Formula & Symmetry & Case & Method & Remark & Ionization energy [eV] & expt. \\
\hline
(001)-oriented orthorhombic BeInN surface & Cmce & thickness t = 7.5 Å & PBEsol & - & 4.5 & - \\
monoclinic In$_{4}$SSe$_{2}$Te & Cm & sheet, 2L & rVV10 & doubtful & 5.4 & - \\
monoclinic SSeZr & Cm & sheet, 2L & r²SCANh & doubtful & 6.7 & - \\
Ga$_{2}$SSe & - & sheet & TPSS & - & 6.1 & - \\
(11$\bar{2}$0)-oriented trigonal CdTe$_{2}$Zn surface & P3m1 & thickness t = 8.8 Å & PBE & - & 5.4 & - \\
(11$\bar{2}$0)-oriented rhombohedral CdS$_{2}$Zn surface & R3m & thickness t = 9.8 Å & HSE06 & - & 6.7 & - \\
orthorhombic MoSe$_{4}$W & Pmma & sheet, 1-layer & LDA & - & 5.5 & - \\
(110)-oriented zinc-blende GaP surface & F$\bar{4}$3m & thickness t = 7.8 Å & HSE06 & - & 5.8 & ionisation energy 5.95 eV ((110) face) \\
(100)-oriented orthorhombic GeSi$_{3}$ surface & Fmm2 & hydrogen-terminated film, 5.8 Å thick & PBEsol & - & 5.1 & - \\
rhombohedral In$_{2}$SSe & R3m & sheet, 1-layer & PBE0@PBE & doubtful & 6.9 & - \\
(11$\bar{2}$0)-oriented rhombohedral As$_{2}$MgSn surface & R3m & thickness t = 6.4 Å & BLYP & - & 4.8 & - \\
Ga3Al2Sb5 & R3m & (11-20) surface, 8.7 Å film & LAK & - & 4.8 & - \\
(100)-oriented tetragonal AsIn$_{2}$Sb surface & P$\bar{4}$m2 & thickness t = 6.8 Å & optB88-vdW & - & 4.7 & - \\
(11$\bar{2}$0)-oriented trigonal AlGaN$_{2}$ surface & P3m1 & thickness t = 9.4 Å & LDA & - & 6.1 & - \\
2H-SSeW & - & sheet, 1-layer & LDA & doubtful & 5.3 & - \\
(100)-oriented orthorhombic LaLuO$_{3}$ surface & - & thickness t = 11.8 Å & LDA & - & 5.6 & - \\
Sb4SSe2Te3 & Cm & sheet, 1 layer & PBE+D3(BJ) & doubtful & 4.8 & - \\
HfZrO4 & Pmmn & (100) surface, 5.4 Å film & PBE & - & 4.9 & - \\
(110)-oriented zinc-blende SeZn surface & - & thickness t = 12.0 Å & r2SCAN & - & 6.0 & ionisation energy 6.82 eV ((110) face) \\
Pb3SSeTe & I4mm & (100) surface, 4.4 Å film & PBEsol & - & 4.9 & - \\
(11$\bar{2}$0)-oriented rhombohedral Hg$_{4}$S$_{5}$Zn surface & R3m & thickness t = 6.2 Å & HSE06+D4 & - & 6.3 & - \\
(11$\bar{2}$0)-oriented rhombohedral As$_{2}$CdSi surface & R3m & thickness t = 4.2 Å & LDA & - & 5.5 & - \\
(0001)-oriented ilmenite-type O$_{3}$SnZn surface & - & thickness t = 19.1 Å & PBE & - & 6.9 & - \\
Al2PAs & R3m & (11-20) surface, 3.9 Å film & PBEsol & - & 5.8 & - \\
(001)-oriented rock-salt PbTe surface & - & thickness t = 9.6 Å & PBEsol & - & 4.5 & PbTe (Fm-3m): ionisation energy 5 eV (photoemission threshold) \\
orthorhombic SeSn & Pnma & sheet, 1-layer & LAK & - & 4.3 & SeSn (orthorhombic (GeS-type, Pnma)): ionisation energy 4.92 eV ((100) face, XPS secondary cut-off) \\
CdGeAs2 & - & (110) film, about 8 Å thick (on the ordered crystal's own axes), with Bi for the outermost As & revPBE & - & 4.3 & - \\
orthorhombic GeS & Pnma & sheet, 1 layer & vdW-DF-C09 & doubtful: it relaxed to a cell whose proportions differ from the given one's by over 8% & 4.8 & GeS (orthorhombic (GeS-type, Pnma)): ionisation energy 5.7 eV (photoemission) \\
(001)-oriented monoclinic O$_{5}$TaV surface & P2$_{1}$/m & thickness t = 12.4 Å & r2SCAN & - & 6.1 & - \\
zinc-blende GaN & F-43m & (110) surface, 8.0 Å film & PBEsol & - & 5.8 & GaN (P63mc): ionisation energy 7.5 eV (p-type; sum of electron affinity and band gap) \\
monoclinic AuI$_{4}$Tl & P2$_{1}$/c & sheet, 2L & HSE06@PBE & - & 6.3 & - \\
Rb2K3Cl5 & C2/m & (010) surface, 8.0 Å film & PBEsol & - & 5.5 & - \\